Formula, Symmetry, Case, Functional, Result, measured
Zn4S3Se, P3m1, +1.5% biaxial strain in the (11-20) plane, LDA, calculated E_gap 1.15 eV, -
tetragonal InLiO, P4/mmm, under biaxial strain of +3% in the (110) plane, LDA, calculated E_gap 0.00 eV, -
cubic fluorite SnO2, -, -, GGA-PBE, average volume per atom 11.2 Å3/atom, SnO2 (P42/mnm): volume 11.92 Å³/atom (diffraction)
orthorhombic Ge, Cmcm, -, Tersoff (force field), average volume per atom 25.0 Å3/atom, "Ge (Fd-3m): volume 22.64 Å³/atom (298 K, diffraction)"